Computed values

[PBEsol] Ba2Mg2Te3Se [Pm]: static k value = 16.4
[r²SCAN+D3(BJ)] ordered Al0.75Ga0.25P0.5As0.5 [No. 38]: static k value = 10.4
[PBEsol] Ca4NSbTe [Cmcm] (remark: doubtful): static k value = 19.4
[r²SCAN] KTlSeS [No. 46]: static k value = 11.4
[PBEsol] K2Li2ThO4 [No. 12], -2.25% biaxial strain in the (001) plane, other dimensions held: static k value = 9.8
[LDA] K3SeO4H [P-43m]: static k value = 5.6
[PBEsol] ordered Sc0.6In0.2Al0.2N [No. 160]: static k value = 39.0
[PBEsol] La2Se2Po [No. 12]: static k value = 17.3
[PBEsol] Ag3TiF7 [R3m], +2% uniaxial strain along [11-20]: static k value = 11.4
[r²SCAN] ordered Cd0.8Zn0.2S [No. 160]: static k value = 9.2
[PBEsol] tetragonal zircon BiVO4 [No. 141], +1.6% biaxial strain in the (001) plane, other dimensions held: static k value = 74.0; vs observed: unstrained BiVO4 (C2/c): static permittivity 68 (polycrystal, microwave measurement at 5 GHz)
[r²SCAN] RbB3S5 [P1], on the lattice of KB3S5: static k value = 5.6
[PBEsol] Cs2GeF2Cl4 [I4/mmm], at 3 GPa: static k value = 5.6
[PBEsol] SrSn2Te3 [No. 164] (remark: doubtful): static k value = 67.3
[PBEsol] Cs2Rb2OBr2 [No. 139] (remark: doubtful): static k value = 9.5
[PBEsol] CdZn5SSe5 [Cm], +3.6% shear strain between [001] and [010] (remark: doubtful): static k value = 10.1
[r²SCAN] Li5HF4 [No. 166], +2% biaxial strain in the (0001) plane: static k value = 10.2
[PBEsol] CaZnOSe [P63mc]: static k value = 11.9
[PBEsol] scheelite CaWO4, +1.5% shear strain between [001] and [110]: static k value = 11.5; vs observed: unstrained CaWO4 (I41/a): static permittivity 10 (ceramic, microwave frequency, sintered 1150 C)
[r²SCAN] Mg2SiO4 [Fd-3m], +2% biaxial strain in the (110) plane: static k value = 8.1; vs observed: unstrained Mg2SiO4 (forsterite, orthorhombic, Pnma): static permittivity 6.2
[PBEsol] BaK2HfSe3S [No. 1]: static k value = 11.1
[PBEsol] chalcopyrite-type CuPN2, -1.6% biaxial strain in the (110) plane: static k value = 10.9
[PBEsol] CuAl3P2Se2 [No. 115], -1% biaxial strain in the (001) plane (remark: doubtful): static k value = 10.3
[PBEsol] NbRuBi [No. 216]: static k value = 41.3
[PBEsol] BeZn3S4 [I-42m]: static k value = 8.7
[r²SCAN] CuNbO3 [C2/m], +3% biaxial strain in the (100) plane (remark: doubtful): static k value = 17.9
[PBEsol] Rb2Mg3GeP4 [No. 21] (remark: doubtful): static k value = 13.5
[PBEsol] LaNbO4 [No. 13], on the lattice of LuNbO4: static k value = 17.4; vs observed: unstrained LaNbO4 (C2/c): static permittivity 20 (ceramic, microwave frequency)
[PBEsol] TaNO [C2/m], -1.5% uniaxial strain along [001]: static k value = 37.3
[PBEsol] ordered Mg0.25Cd0.75S [No. 156]: static k value = 8.7
[r²SCAN] CsYCdCl6 [No. 149]: static k value = 6.1
[PBEsol] AlTaO4 [No. 13]: static k value = 19.9